First-principles data

Task: estimate the GGA-PBE result for BaCClNO (#11).
Answer: static dielectric constant κ 8.5

Q: What does GGA-PBEsol give for Cd2SeTe (P3m1) (+0.8% biaxial strain in the (0001) plane)?
A: The E$_{strain}$ is 0.822 meV atom⁻¹ and the average in-plane normal stress (+ tensile, − compressive) is 0.611 GPa.

Task: estimate the GGA-PBE result for AuGeLi$_2$ (#216).
Answer: average DOS within approximately ±0.2 eV of the Fermi level 0.255 states/eV per atom and Fermi-surface average of v$_F$ 9.765 10⁵ m/s

Task: estimate the GFN1-xTB (tight binding) result for WMoS2Se2 (Pm) (-3% biaxial strain in the (001) plane) (remark: doubtful: it relaxed to a cell whose proportions differ from the given one's by over 8%).
Answer: average volume per atom 17.0 Å³ per atom

Q: What does GGA-PBE give for Sn2BaCaO6 (No. 123)?
A: The ΔH$_f$ is -2.12 eV/atom.

Task: estimate the GGA-PBE result for MgO$_2$Pt (#166).
Answer: ΔH$_f$ -1.45 eV/atom

Task: estimate the GGA-PBE result for hexagonal La$_2$O$_2$S (#164) (remark: doubtful).
Answer: electron effective mass 1.06 mₑ

Q: What does r²SCAN give for BCRu (#187)?
A: The average DOS within approximately ±0.2 eV of the Fermi level is 0.446 states/eV per atom, the Fermi-surface average of v$_F$ is 5.196 10⁵ m/s, the spin polarization ratio near the Fermi energy is -28.87 % and the highest spin magnetic moment among all atomic sites is 1.349 μB.

Task: estimate the LDA result for AsCoNiP (#25).
Answer: calculated band gap E$_g$ 0.00 eV

Q: What does MACE-MPA-0 (machine-learned potential) give for N$_8$Nb$_3$Ta$_3$V$_2$ (#156) ((0001) plane strained biaxially by -2.4%)?
A: The E$_{strain}$ is 26.40 meV atom⁻¹ and the average in-plane normal stress (+ tensile, − compressive) is -17.57 GPa.

Q: What does CHGNet 0.3.0 (machine-learned potential) give for Bi$_2$FeO$_6$Ru (#146) (ε_[0001] = +1.6%, uniaxial)?
A: The E$_{strain}$ is 0.498 meV atom⁻¹ and the σ$_{uniaxial}$ (tensile > 0) is 0.792 GPa.

Q: What does PET-OMat-S (machine-learned potential) give for AlAs$_2$Ga$_2$P (#8)?
A: The ΔH$_f$ is -0.41 eV/atom.

Task: estimate the GGA-PBE result for Al$_5$As$_3$GaP$_3$ (#8) (remark: doubtful).
Answer: electron effective mass 0.34 mₑ

Task: estimate the r²SCAN result for Cd3ZnSeTe3 (R3m) (at 0.5 GPa).
Answer: volumetric change -1.065 %

Task: estimate the LDA result for HfS$_3$Se$_5$Sn$_3$ (#156).
Answer: average volume per atom 23.1 Å³ per atom

Q: What does SevenNet-0 (machine-learned potential) give for C$_2$HfO$_8$Ti (#119) (under 1.5 GPa)?
A: The average volume per atom is 9.1 Å³ per atom.

Task: estimate the r²SCAN result for C$_7$NbTa$_6$ (#71) (biaxially strained by +1% in the (001) plane, cell otherwise fixed).
Answer: average nearest-neighbour interatomic distance 2.238 Å, smallest first-neighbour distance of carbon 2.228 Å and distance from C to its farthest first-shell neighbor 2.259 Å

Q: What does GGA-PBEsol give for CdPdY (#216)?
A: The calculated band gap E$_g$ is 0.00 eV.

As measured, Mg2Ge (Fm-3m) has a smallest direct gap of 1.64 eV (antifluorite, E0 transition at k = 0, tentative assignment, electroreflectance).
Q: What does GW (G0W0 from PBE) give for antifluorite Mg2Ge (Fm-3m)?
A: The calculated smallest valence-to-conduction band gap at the same k-point is 1.790 eV.

Q: What does PET-OMAD-S (machine-learned potential) give for Be$_3$CdSe$_2$Te$_2$ (#6)?
A: The lowest Γ-point phonon frequency excluding acoustic modes (imaginary reported as negative) is 46.46 1/cm.

Task: estimate the GFN1-xTB (tight binding) result for ordered Sn$_{0.25}$Ge$_{0.75}$ (#115).
Answer: average volume per atom 26.1 Å³ per atom

Task: estimate the GGA-PBE result for CaS$_4$Sc$_2$ (#227) (remark: doubtful).
Answer: directionally averaged hole effective mass (harmonic mean) 0.946 mₑ

Task: estimate the PET-OMat-S (machine-learned potential) result for C$_2$SiZr (#156).
Answer: ΔH$_f$ -0.08 eV/atom

Q: What does GGA-PBEsol give for a two-dimensional structure of S$_4$SnZr?
A: The electron affinity is 6.32 eV.

Q: What does LAK give for FeMn$_2$Pt$_3$ (#65)?
A: The average DOS within approximately ±0.2 eV of the Fermi level is 0.488 states/eV per atom, the spin polarization ratio near the Fermi energy is -33.54 % and the highest spin magnetic moment among all atomic sites is 3.856 μB.

Task: estimate the GGA-PBEsol result for a two-dimensional structure of ordered W$_{0.5}$Mo$_{0.5}$O$_3$ (remark: doubtful).
Answer: electron affinity 8.64 eV

Task: estimate the rVV10 result for Ga$_2$Se$_2$Te (#166).
Answer: elastic stiffness c33 38.94 GPa and elastic stiffness c44 2.95 GPa

Q: What does GGA-PBE give for AsGa ((110) plane strained biaxially by +1.2%)?
A: The E$_{strain}$ is 2.591 meV atom⁻¹ and the average in-plane normal stress (+ tensile, − compressive) is 1.515 GPa.

Q: What does WC give for cubic BaMoO$_3$ (under 20 GPa)?
A: The average DOS within approximately ±0.2 eV of the Fermi level is 0.337 states/eV per atom.

As measured, unstrained CuBiOTe (P4/nmm) has a = 4.042, c = 9.532 Å (powder XRD).
Q: What does GGA-PBE give for CuBiOTe (P4/nmm) (-0.5% biaxial strain in the (001) plane)?
A: The a-axis lattice constant is 4.040 Å, the lattice parameter c is 9.786 Å, the theoretical density is 8.651 g/cm³, the average nearest-neighbour interatomic distance is 2.520 Å, the smallest first-neighbour distance of bismuth is 2.370 Å and the distance from Bi to its farthest first-shell neighbor is 2.370 Å.

Task: estimate the WC result for NiRuSi$_4$ (#166).
Answer: average volume per atom 14.1 Å³ per atom

Q: What does GGA-PBE give for AgCo (#187) (-3.6% [1-100] uniaxial strain, lateral dimensions fixed)?
A: The calculated band gap E$_g$ is 0.00 eV.